orthorhombic BaCdF4 (space group Cmc2_1), in the BaMgF4 lattice
functional: DD-PBE0+SOC
calculated band-gap energy: 8.80 eV

rhombohedral ordered ZnSe0.6Te0.4 (space group R3m)
functional: DFT (PBEsol)
Θ_D (elastic): 250.0 K

tetragonal MoCo (space group P4/mmm), biaxial ε_∥ = +1%, (001) plane
functional: TPSS
calculated band-gap energy: 0.00 eV

thortveitite (Sc2Si2O7)
functional: DFT (PBEsol)
lowest optical phonon frequency at Γ (imaginary shown as negative): 136.4 cm⁻¹
ε_∞ (isotropic average): 3.597
isotropically averaged refractive index n(λ → ∞): 1.897
observed: refractive index = 1.809 (thortveitite, single crystal, at 589 nm, greatest principal value)

NaHClBr (space group Cm)
functional: DFT (PBEsol)
heat of formation: -1.12 eV per atom

orthorhombic LaAuGaAl2 (space group Imm2)
functional: mBEEF
DOS near E_F (about ±0.2 eV): 0.252 states/eV per atom

orthorhombic SiC (space group Cmmm), at p = 3 GPa
functional: r2SCAN+D3(BJ)
maximum first-shell C–neighbour separation r_max: 1.367 angstrom
dilatation ΔV/V: -2.707 %

TaB2F8 (space group C2/m)
functional: rev-vdW-DF2
DOS near E_F (about ±0.4 eV): 0.593 states/eV per atom

trigonal Ac2O3 (space group P-3m1), at p = 16 GPa
functional: DD-r2SCANH
calculated band-gap energy: 5.98 eV

CsMgAs (space group P4/nmm)
functional: DFT-LDA
heat of formation: -0.83 eV per atom

trigonal Ta2V4C3 (space group P3m1)
functional: r2SCAN meta-GGA
mean atomic volume: 11.9 Å3/atom

hexagonal Mg4PtPdGe2 (space group P-6m2)
functional: HSE06 hybrid DFT
heat of formation: -0.59 eV per atom

Cd4ZnSe2Te3 (space group R3m)
functional: DFT (PBEsol)
mean atomic volume: 30.4 Å3/atom

orthorhombic Ga2BiSbO8 (space group Immm), in the Al2BiSbO8 lattice
functional: HSE06 hybrid DFT
calculated band-gap energy: 2.32 eV

trigonal Cr2MoRh9 (space group P-3m1)
functional: PET-OMat-S (machine-learned potential)
remark: without LO-TO splitting
top zone-centre optical mode: 245 cm⁻¹

hexagonal ZnTa3B8 (space group P6/mmm)
functional: HSE06 hybrid DFT
calculated band-gap energy: 0.00 eV

rhombohedral Ti3C2 (space group R-3c)
functional: r2SCAN meta-GGA
electron-phonon resistivity at 300 K: 63.2 μΩ-cm

orthorhombic La3GeS2 (space group Immm)
functional: PET-OMAD-S (machine-learned potential)
mean atomic volume: 26.5 Å3/atom

trigonal Nb2CuCS2 (space group P3m1), -1.5% (11-20) biaxial strain, out-of-plane dimension fixed
functional: rev-vdW-DF2
DOS near E_F (about ±0.2 eV): 0.269 states/eV per atom

rhombohedral In7P4Sb3 (space group R3m)
functional: r2SCAN meta-GGA
calculated band-gap energy: 0.00 eV

rhombohedral RbClF2 (space group R-3m)
functional: TASK
electron band mass: 2.53 m0

skutterudite IrSb3, biaxial ε_∥ = -2.4%, (111) plane
functional: sX-LDA
remark: doubtful: the gap is so narrow that the bands may be crossed or inverted
calculated band-gap energy: 0.03 eV

GaSe (space group Pnnm)
functional: r2SCAN meta-GGA
mean atomic volume: 26.3 Å3/atom
observed: GaSe (P63/mmc): volume = 24.24 Å³/atom (diffraction)

orthorhombic ordered In0.2Al0.8Sb (space group Imm2)
functional: PET-OMAD-S (machine-learned potential)
remark: without LO-TO splitting
top zone-centre optical mode: 319 cm⁻¹

tetragonal RbMnSe2 (space group I-4m2)
functional: DFT-LDA
mean atomic volume: 25.9 Å3/atom

orthorhombic VNi5 (space group Cmmm)
functional: PET-OMat-S (machine-learned potential)
compression modulus: 201 GPa

orthorhombic MoWO5 (space group Amm2)
functional: HSE06 hybrid DFT
remark: doubtful: it includes the strain energy of another functional's geometry
heat of formation: -1.90 eV per atom

trigonal ZrTiMo (space group P3m1)
functional: r2SCAN+rVV10
heat of formation: 0.02 eV per atom

monoclinic Cd3In2GaP3Se3 (space group Cm)
functional: MACE-MPA-0+D3(BJ) (machine-learned potential)
remark: without LO-TO splitting
top zone-centre optical mode: 330 cm⁻¹

CaLiIn5 (space group P4/mmm)
functional: PET-MAD-S 1.6 (machine-learned potential)
heat of formation: -0.30 eV per atom

rhombohedral Sr2AuP (space group R3m)
functional: optB88-vdW
lowest optical phonon frequency at Γ (imaginary shown as negative): 61.09 cm⁻¹

chalcopyrite CuGaSe2 (space group I-42d), biaxial ε_∥ = +0.5%, (100) plane
functional: HSE06 hybrid DFT
remark: without LO-TO splitting
top zone-centre optical mode: 247 cm⁻¹
observed: unstrained CuGaSe2 (chalcopyrite, I-42d): highest zone-centre phonon = 273 cm⁻¹ (single crystal, E mode, Raman)